HfSSe, 2D sheet, biaxially strained in plane by +0.75% by LDA -> calculated lowest direct band-gap energy E_dir 1.454 eV
ordered In0.375Ga0.5Al0.125Sb in Pm by PET-OMat-S (machine-learned potential) -> cell volume per atom 32.4 A^3/atom
fcc calcium in Fm-3m, at p = 4 GPa by SCAN -> near-Fermi-level density of states (DOS, window half-width ≈ 0.2 eV) 1.105 states/eV per atom, ⟨vF⟩ 3.556 10⁵ m/s, orientationally averaged unscreened plasma frequency 3.780 eV, orientation-averaged ρλ product 13.54 10⁻¹⁶ Ω m²
ordered AlP0.25As0.75 in Pm by PET-OMAD-S (machine-learned potential) (remark: without LO-TO splitting) -> highest optical phonon frequency at Γ 403 1/cm
Ti5SnC6 in C2/m, on the lattice of Ti5SnN6 by PBE -> average nearest-neighbour interatomic distance 2.139 Å, average distance from the C site to its 6 nearest neighbors 2.172 Å
spinel magnesium indium selenide by PBE+D3(BJ) -> volumetric mass density 5.239 g cm⁻³, average nearest-neighbour interatomic distance 2.627 Å, cell length a 11.30 Å, shortest interatomic distance involving In 2.754 Å
ordered Sn0.2Si0.8C in R3m, biaxially strained by +0.75% in the (10-10) plane by PET-MAD-S 1.6 (machine-learned potential) -> strain energy 1.889 meV/atom, average in-plane stress (σxx + σyy)/2 (tensile > 0) 3.478 GPa
InAl2P3 in P3m1, biaxially strained by -1.2% in the (0001) plane by PBE -> mh* (harmonic average over directions) 0.313 m_e, strain energy 3.325 meV/atom, average in-plane stress (σxx + σyy)/2 (tensile > 0) -1.978 GPa
H2SO3 in P1, constrained to the H2SeO3 lattice by rev-vdW-DF2 (remark: doubtful) -> mh* (harmonic average over directions) 4.095 m_e
Li18Ga5Si3 in P3m1 by PET-OMat-S (machine-learned potential) (remark: without LO-TO splitting) -> highest optical phonon frequency at Γ 433 1/cm
ordered Ga0.5Al0.5Sb in Ima2 by PBEsol -> volumetric mass density 4.878 g cm⁻³, average nearest-neighbour interatomic distance 2.655 Å, cell length a 8.685 Å, b lattice parameter 8.685 Å, c lattice constant 12.28 Å
HfNbMo2 in P2/m by PBE -> near-Fermi-level density of states (DOS, window half-width ≈ 0.2 eV) 1.039 states/eV per atom, ⟨vF⟩ 4.409 10⁵ m/s
ScInGa2O6 in Cm by LDA -> average electron effective mass 0.25 m_e
VPdGe in P4/nmm by PBE -> formation enthalpy -0.27 eV/atom
In3Au5O4 in C2/m, at p = 5 GPa by PBE -> cell length a 8.361 Å, b lattice parameter 6.143 Å, c lattice constant 8.731 Å, volumetric mass density 10.40 g cm⁻³, average nearest-neighbour interatomic distance 2.115 Å, average distance from the Au site to its 2 nearest neighbors 2.042 Å
Zn2Sc3AlO8 in R-3m by SevenNet-0 (machine-learned potential) (remark: without LO-TO splitting) -> highest optical phonon frequency at Γ 629 1/cm
copper(I) chloride, 2D sheet by LDA -> VBM depth below vacuum 5.61 eV
β-Ga2O3 in C2/m, +0.75% biaxial strain in the (010) plane by PBEsol -> cell length a 12.37 Å, b lattice parameter 3.037 Å, c lattice constant 5.857 Å, volumetric mass density 5.822 g cm⁻³, average nearest-neighbour interatomic distance 1.874 Å, shortest Ga nearest-neighbour distance 1.844 Å; vs experimental value: Ga2O3 (C2/m): a = 4.982, c = 13.433 Å (298 K, on the paper's own axes); unstrained Ga2O3 (β, C2/m): density = 5.863 g/cm³
Ta3VO10 in Pm by PBEsol -> lowest optical phonon frequency at Γ (imaginary shown as negative) -135.6 1/cm, direction-averaged optical dielectric constant 5.656, mean long-wavelength refractive index 2.378
ordered Cs0.5Rb0.5SrCl3 in Amm2, (001) in-plane biaxial strain of +1%, no out-of-plane cell relaxation by r2SCAN -> strain energy 0.678 meV/atom, average in-plane stress (σxx + σyy)/2 (tensile > 0) 0.504 GPa
TiFeCoPt in P4mm by r2SCAN (remark: doubtful) -> net spin moment 0.89 μ_B/atom
MgSnO2 in P4mm by PBEsol+D3 -> calculated lowest direct band-gap energy E_dir 1.645 eV
ordered Cd0.5Zn0.5S in P-4m2, biaxially strained by -1.5% in the (001) plane by PBE -> static dielectric constant κ 9.9
MgLa4Ni in F-43m by PBE -> cell length a 14.29 Å
WAl in Cmme by LDA -> cell volume per atom 15.2 A^3/atom
double perovskite Ba2NiMoO6 in Fm-3m by PBEsol -> formation enthalpy -2.28 eV/atom
MgSnZn2O4 in P-42m, at p = 12 GPa by PBE0@PBE -> calculated band-gap energy 2.00 eV
SnHfSi2O8 in Pmmm by MACE-MPA-0 (machine-learned potential) -> bulk modulus B 227 GPa
ordered Ga0.75Al0.25N in P-43m, +1% strain applied along the [111] axis by GW (G0W0 from PBEsol) -> calculated band-gap energy 3.28 eV; vs experimental value: Ga0.75Al0.25N (alloy, P63mc): band gap = 3.95 eV (film, 106 nm, 300 K, spectroscopic ellipsometry)
calcium chloride in Pnnm, constrained to the CaBr2 lattice by GW (G0W0 from PBE) -> calculated band-gap energy 7.78 eV; vs experimental value: unstrained CaCl2 (Pnnm): band gap = 10.5 eV (single crystal, XPS and quantum yield)
RbMgHBr2 in Pmmm by MACE-MPA-0 (machine-learned potential) -> lowest optical phonon frequency at Γ (imaginary shown as negative) 69.41 1/cm
Ti6Co3Al7 in Pmm2, at 10 GPa by MACE-MPA-0 (machine-learned potential) -> cell volume per atom 13.8 A^3/atom